Simulation summary

At the r2SCAN+rVV10+SOC level, ordered Sn0.375Si0.625 (R3m, No. 160) (at 2 gigapascals) shows a calculated band gap of 0.2 eV.

According to LDA, SnSi5C6 (P3m1, No. 156) has a calculated band gap of 0.8 eV.

At the HSE06 level, Ba6Se3TeS2 (C2/m, No. 12) (ε_biax = -3% in the (001) plane) shows a calculated band gap of 2.5 eV.

At the HSE06+D3 level, YLiCl4 (C2/m, No. 12) (+2% uniaxial strain parallel to [010]) shows a calculated band gap of 5.2 eV.

At the HSE06 level, rhombohedral TiBaO3 (ε_biax = +0.8% in the (11-20) plane) shows a calculated band gap of 4.0 eV. As measured, unstrained TiBaO3 (perovskite, P4mm) has a band gap of 3.3 eV (approximate).

At the PBEsol level, NbO (Pm-3m) (+1% biaxial strain in the (110) plane) shows a calculated band gap of 0.0 eV. In experiments on unstrained NbO (Pm-3m), the band gap is 0 eV (a metal, no gap).

At the HISS level, AlYF6 (Fm-3m, No. 225) (ε_biax = -1.5% in the (001) plane) shows a calculated band gap of 10.8 eV.

At the HSE06 level, Ga3Mg6Si2Ge (C2, No. 5) (ε_biax = -0.8% in the (001) plane) shows a calculated band gap of 0.0 eV.

According to r2SCAN+rVV10, SnCo2Zr (I4/mmm, No. 139) has a calculated band gap of 0.0 eV.

According to HSE06, ordered Cd0.5Hg0.5S0.5Te0.5 (Pmm2, No. 25) has a calculated band gap of 0.5 eV.

At the HSEsol level, InS (R3m, No. 160) (ε_biax = -2.4% in the (0001) plane) shows a calculated band gap of 2.0 eV. In the lab, unstrained InS (Pnnm) shows a band gap of 1.9 eV (single crystal, 300 K, optical measurements).

At the LDA level, Zn5CaS4Te2 (P3m1, No. 156) (remark: doubtful: the gap is so narrow that the bands may be crossed or inverted) shows a calculated band gap of 0.0 eV.

At the r2SCAN+rVV10 level, SnPb3STe3 (R3m, No. 160) (+2% axial strain along [0001] at fixed cross-section) shows a calculated band gap of 0.6 eV.

According to r2SCAN, HfTlS2Cl (P21/m, No. 11) (+3% uniaxial strain parallel to [010]) has a calculated band gap of 1.8 eV.

According to r2SCAN, TlPS2Se2 (C2) has a calculated band gap of 1.2 eV.

According to optB88-vdW, CdI2-type SiS2 (+0.5% uniaxial strain parallel to [11-20]) has a calculated band gap of 1.3 eV.